Simulation summary

DFT-r2SCAN predicts that Fe2LiI6 (space group C2/c) has a V/N of 41.0 Å³/atom. rev-vdW-DF2 predicts that SrSb2 (space group P21/m) has a V/N of 31.4 Å³/atom. DFT-HSE06 predicts that VMgO3 (space group Cmcm) has a V/N of 13.8 Å³/atom. Experiment gives VMgO3 (Cmmm) a volume of 13.88 Å³/atom (diffraction). r²SCAN+rVV10 predicts that hexagonal antiperovskite Ba3SbN has a V/N of 32.5 Å³/atom. DFT-r2SCAN gives Mn2Fe3Al3 (space group Cm) a V/N of 13.0 Å³/atom. r²SCAN+rVV10 predicts that SnSb2Te3 (space group P-3m1) has a V/N of 31.9 Å³/atom. DFT-r2SCAN gives HfCaGeO5 (space group C2/c) a V/N of 13.3 Å³/atom. DFT-HSE06 predicts that orthorhombic TiY2O5 has a V/N of 13.3 Å³/atom. DFT-r2SCAN predicts that Hf3Co8Ga (space group R3m) has a V/N of 13.2 Å³/atom. r²SCAN+U gives modified spinel Co2SiO4 a V/N of 9.9 Å³/atom. Experiment gives it a volume of 9.87 Å³/atom (diffraction). r²SCAN+U gives Mo2Y2O7 (space group I41/a) a V/N of 12.4 Å³/atom. As measured, Mo2Y2O7 (Fd-3m) has a volume of 12.17 Å³/atom (diffraction). r²SCAN+U gives sarcopside-type Ni3P2O8 (space group P21/c) a V/N of 10.7 Å³/atom. Experiment gives it a volume of 10.65 Å³/atom (diffraction). DFT-r2SCAN predicts that K2SiN2 (space group I-42d) has a V/N of 13.6 Å³/atom. DFT-r2SCAN gives HfMnGe (space group Pnma) a V/N of 16.5 Å³/atom. DFT-r2SCAN predicts that Sn2Ba (space group P-3m1) has a V/N of 36.2 Å³/atom. When it is measured, the volume is 34.65 Å³/atom (293 K, diffraction). DFT-r2SCAN gives Ra2Ru2O7 (space group R-3m) a V/N of 14.6 Å³/atom.